{"formula": "ordered MgSn0.25Ge0.25Si0.5N2", "sg": "P1, No. 1", "case": "neutral antisite Mg on the Si sublattice (Mg_Si) (site 2 of 2), 32-atom host supercell", "xc": "BLYP", "net spin moment of the cell [μB]": 1.999, "largest spin moment on one atom [μB]": 0.253}
{"formula": "rock-salt RbCl", "case": "neutral Rb self-interstitial (Rb_i), 32-atom host supercell", "xc": "HSE06", "remark": "doubtful", "net spin moment of the cell [μB]": 0.990}
{"formula": "Al2Ga4P3As3", "sg": "P3m1, No. 156", "case": "neutral antisite P on the Al sublattice (P_Al) (next to 4 P), pure-element reservoirs, 36-atom supercell", "xc": "r2SCAN", "formation energy [eV]": 3.35}
{"formula": "r-BN", "case": "nanosheet, 2-layer-thick film", "experimental value": "BN (hexagonal (h-BN), P63/mmc): smallest direct gap 6.4 eV (film, 300 K, photocurrent spectroscopy)", "xc": "HSE06@PBE", "theoretical smallest direct gap [eV]": 5.950}
{"formula": "Ge2PbSiN4O2", "sg": "P1", "xc": "HSE06", "theoretical band gap [eV]": 2.91}
{"formula": "half-Heusler PtMnSb", "case": "(110)-oriented surface, 8.8 Å thick", "xc": "r2SCAN", "remark": "doubtful: it includes the strain energy of another functional's geometry", "surface energy [J/m2]": 1.12}
{"formula": "Si3CGe2", "sg": "P3m1, No. 156", "case": "neutral antisite C on the Si sublattice (C_Si) (next to 4 Ge), pure-element reservoirs, 24-atom supercell", "xc": "SevenNet-l3i5 (machine-learned potential)", "formation energy [eV]": 1.02}
{"formula": "In2Sc2YN5", "sg": "C2/m, No. 12", "xc": "PBE", "electron effective mass [m_e]": 0.49}
{"formula": "PdPtTe2", "sg": "C2/m", "xc": "PBE", "lattice constant a [Å]": 13.71, "lattice constant b [Å]": 4.034, "lattice constant c [Å]": 6.968, "density [g/cm³]": 9.739, "mean distance to the nearest neighbour [Å]": 2.622, "β of the conventional cell [°]": 99.84}
{"formula": "InS", "sg": "P63/mmc, No. 194", "case": "nanosheet, 2-layer-thick film", "xc": "PBE+D3(BJ)", "mean distance to the nearest neighbour [Å]": 2.536, "height between the outermost atoms [Å]": 13.29, "mean spacing of the layers [Å]": 8.111}
{"formula": "ordered MoS0.5Te1.5", "sg": "P-3m1, No. 164", "case": "In-on-Mo substitution (In_Mo) (next to 6 Te), on 1 of 12 sublattice sites", "xc": "rev-vdW-DF2", "remark": "doubtful", "net spin moment of the cell [μB]": 0.358, "largest spin moment on one atom [μB]": 0.076}
{"formula": "ordered Ba0.5Sr0.5ZrO3", "sg": "Imm2, No. 44", "xc": "PBE0@PBE", "theoretical band gap [eV]": 6.13}
{"formula": "ZrSiC2", "sg": "P3m1, No. 156", "case": "neutral antisite Zr on the Si sublattice (Zr_Si) (site 1 of 3), pure-element reservoirs, 36-atom supercell", "xc": "SevenNet-0+D3(BJ) (machine-learned potential)", "formation energy [eV]": -0.63}
{"formula": "PtIrO4", "sg": "P-3m1, No. 164", "case": "neutral O vacancy (V_O) (next to 3 Pt), 24-atom host supercell", "xc": "PBE+D3(BJ)", "mean outward shift of the defect site's first shell of neighbours [Å]": -0.072, "largest shift of a host atom [Å]": 0.085}
{"formula": "GeBiSbSe4", "sg": "R3m", "xc": "rev-vdW-DF2", "lattice constant a [Å]": 4.060, "lattice constant c [Å]": 39.20, "density [g/cm³]": 6.404, "mean distance to the nearest neighbour [Å]": 2.810, "mean spacing of the layers [Å]": 13.07}
{"formula": "CdSnSSe", "sg": "R3m, No. 160", "case": "nanosheet, 1L", "xc": "rev-vdW-DF2", "remark": "doubtful", "ionization potential [eV]": 5.63}
{"formula": "SnSSe", "sg": "Cm, No. 8", "case": "nanosheet, 1L", "xc": "HSE06@PBE", "theoretical smallest direct gap [eV]": 1.557}
{"formula": "AlTa3C2 MAX phase", "experimental value": "a = 3.09, c = 19.15 Å (MAX phase)", "xc": "PBE", "lattice constant a [Å]": 3.102, "lattice constant c [Å]": 19.29}
{"formula": "ordered Mg0.5Zn0.5GeO3", "sg": "R3, No. 146", "case": "N-on-O substitution (N_O) (3-fold site), on 1 of 24 sublattice sites", "xc": "SevenNet-l3i5+D3(BJ) (machine-learned potential)", "substitution energy [eV]": 4.67}
{"formula": "tetragonal WPbO4", "case": "(001)-oriented surface, 9.2 Å thick", "experimental value": "bulk WPbO4 (scheelite, I41/a): band gap 3.9 eV", "xc": "HSE06@PBE", "theoretical band gap [eV]": 4.69}
{"formula": "Ta2O5", "sg": "Cmmm, No. 65", "case": "(010)-oriented surface, 6.5 Å thick", "xc": "PBEsol", "surface energy [J/m2]": 0.79}
{"formula": "HfTiN2Cl2", "sg": "P21/m", "xc": "PET-MAD-S 1.6+D3(BJ) (machine-learned potential)", "formation energy [eV/atom]": -2.01}
{"formula": "Pb3CSe", "sg": "P3m1, No. 156", "xc": "rVV10", "density of states within about 0.2 eV of the Fermi level [states/eV per atom]": 0.391}
{"formula": "In4Se3", "sg": "Pnnm, No. 58", "case": "(100)-oriented surface, 12.1 Å thick", "xc": "LDA", "mean distance to the nearest neighbour [Å]": 2.729, "distance between the film's outermost nuclei [Å]": 12.60, "shortest distance between two atoms [Å]": 2.600}
{"formula": "In2Ag5Cd", "sg": "I4/mmm, No. 139", "xc": "vdW-DF-C09", "remark": "doubtful: it includes the strain energy of another functional's geometry", "formation energy [eV/atom]": -0.04}
{"formula": "Ca3CdC4O12", "sg": "P-1", "xc": "r2SCAN", "density [g/cm³]": 3.179, "mean distance to the nearest neighbour [Å]": 1.499, "lattice constant a [Å]": 4.449, "lattice constant b [Å]": 6.577, "lattice constant c [Å]": 8.438, "mean distance from Ca to its 6 nearest neighbours [Å]": 2.365}
{"formula": "PtZrSi2", "sg": "Pmn21, No. 31", "case": "(100)-oriented surface, 6.1 Å thick", "xc": "PW91", "density of states within about 0.2 eV of the Fermi level [states/eV per atom]": 0.507}
{"formula": "ReSSe", "sg": "P-3m1, No. 164", "case": "nanosheet, 2-layer-thick film", "xc": "r²SCAN+rVV10", "work function [eV]": 4.33}
{"formula": "PdNi3Si4", "sg": "Pm", "xc": "r2SCAN", "density of states within about 0.4 eV of the Fermi level [states/eV per atom]": 0.265}
{"formula": "CuSr2O2Br2", "sg": "I4/mmm, No. 139", "case": "(100)-oriented surface, 10.0 Å thick", "xc": "PBE", "remark": "doubtful", "density of states within about 0.2 eV of the Fermi level [states/eV per atom]": 0.148}
{"formula": "Bi3TeSe2", "sg": "P3m1", "xc": "r²SCAN+D3(BJ)", "formation energy [eV/atom]": -0.33}
{"formula": "SnCd2O4", "sg": "Pbam, No. 55", "xc": "HSE06@PBE", "theoretical smallest direct gap [eV]": 2.051}